Calculated properties

PBEsol run on K2Ge2Cl3Br3 in P-4m2, #115 finished: atomic volume = 29.6 Å^3/atom
PBEsol run on AlHf3C2 MAX phase (remark: without LO-TO splitting) finished: highest-frequency Γ mode without LO–TO splitting = 626 cm^-1
PET-OMat-S (machine-learned potential) run on PtCo6Fe in P4/mmm, #123, +1.5% biaxial strain in the (110) plane, other dimensions held finished: total energy per atom referenced to zero strain = 6.409 meV atom⁻¹, average in-plane normal stress (+ tensile, − compressive) = 5.814 GPa
PBEsol run on AlGaO3 in R3c, +1% uniaxial strain along [0001] finished: electron band mass = 0.33 m₀
MACE-MPA-0 (machine-learned potential) run on Al6V3Hf3C10 in P-3m1, #164, -2.25% biaxial strain in the (0001) plane finished: atomic volume = 10.8 Å^3/atom
SevenNet-0 (machine-learned potential) run on CsCl-type GaIr, on the lattice of IrAl (remark: without LO-TO splitting) finished: highest-frequency Γ mode without LO–TO splitting = 135 cm^-1
r²SCAN+SOC run on Li3PS2Se2 in P-42m, Cmm2 order with 57% unlike pairs (remark: doubtful: it includes the strain energy of another functional's geometry) finished: formation energy from the elements = -0.98 eV atom⁻¹
PBEsol run on SmSbTe in P4/nmm, #129, +2.25% shear strain between [110] and [001] finished: net magnetization = 1.78 μ_B/atom
PBEsol run on InAlS3 in C2/m finished: average first-shell bond length around the S site = 2.448 angstrom
r2SCAN run on MgZn4O5 in R3m, +0.5% biaxial strain in the (0001) plane finished: hole effective mass mh* harmonically averaged over directions = 0.704 m₀
PBE run on C16 NiZr2, +0.8% biaxial strain in the (001) plane finished: atomic volume = 18.6 Å^3/atom [experiment: unstrained NiZr2 (I4/mcm): volume 18.32 Å³/atom (diffraction)]
PBEsol run on InCdLa6C2 in P4/mmm, #123, +0.8% biaxial strain in the (110) plane finished: lattice strain Δd/d0 of the (110) planes = -0.632 %
r2SCAN run on Mn3CdTe4 in P-3m1, #164, no spin (remark: doubtful: it includes the strain energy of another functional's geometry) finished: energy difference ΔE with respect to the ferromagnetically initialised state = 1700 meV per Mn atom
GW (G0W0 from PBE) run on wurtzite indium monophosphide finished: calculated VBM–CBM gap = 1.14 eV [experiment: InP (P63mc): band gap 1.42 eV (nanostructure, 300 K, photoluminescence)]
WC run on Ga2AlN3 in P3m1, P3m1 order with 17% unlike pairs (remark: doubtful: it includes the strain energy of another functional's geometry) finished: E_rel (reference: P3m1 ordering, 33% unlike pairs) = -0.312 meV atom⁻¹
PET-OMAD-S (machine-learned potential) run on Hg3STe2 in P3m1, #156, +0.75% uniaxial strain along [0001] finished: total energy per atom referenced to zero strain = 0.327 meV atom⁻¹, uniaxial stress (+ tensile, − compressive) = 0.435 GPa
PBEsol run on Ru2LaKO6 in Amm2, #38, +3.6% biaxial strain in the (001) plane (remark: without LO-TO splitting) finished: highest-frequency Γ mode without LO–TO splitting = 662 cm^-1
PBE+D3(BJ) run on Sb2S3 in R-3m finished: cell length a = 3.879 angstrom, unit-cell parameter c = 27.17 angstrom, density = 4.779 g/cc, mean nearest-neighbor separation = 2.705 angstrom, distance from antimony to the closest atom in its first coordination shell = 2.664 angstrom, largest Sb–ligand distance in the first coordination shell = 2.869 angstrom [experiment: Sb2S3 (black, Pnma): density 4.6 g/cm³ (298 K)]
WC run on dihafnium nitride in P42/mnm, #136, +3% uniaxial strain along [001] finished: calculated VBM–CBM gap = 0.00 eV
LDA run on Pt3SSe5 in P3m1, #156, +3% biaxial strain in the (0001) plane finished: mean density of states in a window of roughly ±0.2 eV centred on EF = 0.229 states/eV per atom, total energy per atom referenced to zero strain = 17.27 meV atom⁻¹, average in-plane normal stress (+ tensile, − compressive) = 4.942 GPa
GLLB-SC run on Al2Ga2P3As in Pm, at 0.5 GPa finished: hole effective mass mh* harmonically averaged over directions = 0.351 m₀
vdW-DF2 run on CrW2O9 in Cmmm, #65, on the lattice of W2MoO9 finished: net magnetization = 0.01 μ_B/atom
PBEsol run on Ni12PtFeMn2 in Pmmm, #47 finished: cell length a = 3.516 angstrom, unit cell dimension b = 7.068 angstrom, unit-cell parameter c = 7.082 angstrom, density = 10.05 g/cc, mean nearest-neighbor separation = 2.468 angstrom
PET-OMat-S (machine-learned potential) run on K2BiAsSnS6 in P3, +3% biaxial strain in the (0001) plane finished: atomic volume = 29.1 Å^3/atom